{"compound": "Cs2AgCrCl6", "space_group": "P-3m1", "method": "HSE06 hybrid DFT", "computed bandgap [eV]": 3.1}
{"compound": "SnP5", "system": "two-dimensional crystal", "method": "DFT (PBEsol)", "mean nearest-neighbour (NN) spacing [angstrom]": 2.326, "thickness d from the bottommost to the topmost atom [angstrom]": 9.525, "a-axis lattice constant [angstrom]": 3.132, "lattice constant b [angstrom]": 9.261, "mean first-shell distance at the P site [angstrom]": 2.537}
{"compound": "GeSiO4", "space_group": "I41md", "system": "+0.75% uniaxial strain along [001]", "method": "PET-OMat-S (machine-learned potential)", "elastic strain energy [meV per atom]": 0.708, "stress along the uniaxial loading direction (positive for tension) [GPa]": 3.380}
{"compound": "tetragonal barium titanate", "system": "lattice fixed to that of PbTiO3", "method": "PET-MAD-S 1.6 (machine-learned potential)", "remark": "without LO-TO splitting", "top zone-centre optical mode [cm^-1]": 627, "measured": "unstrained BaTiO3 (tetragonal perovskite, P4mm): highest zone-centre phonon = 520 cm⁻¹ (powder, 300 K, Raman spectroscopy)"}
{"compound": "SrSn3", "space_group": "Pm-3m", "method": "DFT (PBEsol)", "density [g/cm^3]": 6.744, "mean nearest-neighbour (NN) spacing [angstrom]": 3.381, "a-axis lattice constant [angstrom]": 4.781, "⟨d⟩ from the Sr site to its 12 NNs [angstrom]": 3.381}
{"compound": "Ta9Co2S6", "space_group": "P-62m", "system": "(0001) biaxial strain, ε = +1.5%", "method": "DFT (PBEsol)", "average DOS within approximately ±0.4 eV of the Fermi level [states/eV per atom]": 0.496}
{"compound": "FeCoSi4", "space_group": "R-3m", "system": "(0001)-plane biaxial strain: +2.4%, cell clamped out of plane", "method": "DFT (PBEsol)", "remark": "doubtful", "elastic strain energy [meV per atom]": 17.76}
{"compound": "tin tetrachloride (SnCl4)", "space_group": "P2/c", "method": "optB88-vdW", "mean atomic volume [A^3/atom]": 27}
{"compound": "tungsten disilicide (WSi2)", "space_group": "Fm-3m", "method": "PET-OMAD-S (machine-learned potential)", "mean atomic volume [A^3/atom]": 16, "measured": "WSi2 (I4/mmm): volume = 13.48 Å³/atom (diffraction)"}
{"compound": "lithium niobate (LiNbO3)", "space_group": "C2/m", "method": "DFT (PBEsol)", "remark": "doubtful: it includes the strain energy of another functional's geometry", "heat of formation [eV atom⁻¹]": -2.6, "measured": "LiNbO3 (rhombohedral, R3c): formation enthalpy = -1342 kJ/mol (powder, 298 K, oxide melt solution calorimetry with thermochemical cycle)"}
{"compound": "CrFe4", "space_group": "C2/m", "system": "uniaxially strained by +3.6% along [001]", "method": "MACE-MPA-0 (machine-learned potential)", "elastic strain energy [meV per atom]": 13.01, "stress along the uniaxial loading direction (positive for tension) [GPa]": 9.588}
{"compound": "TiCo2Be", "space_group": "Fm-3m", "method": "DFT (PBE)", "mean atomic volume [A^3/atom]": 11}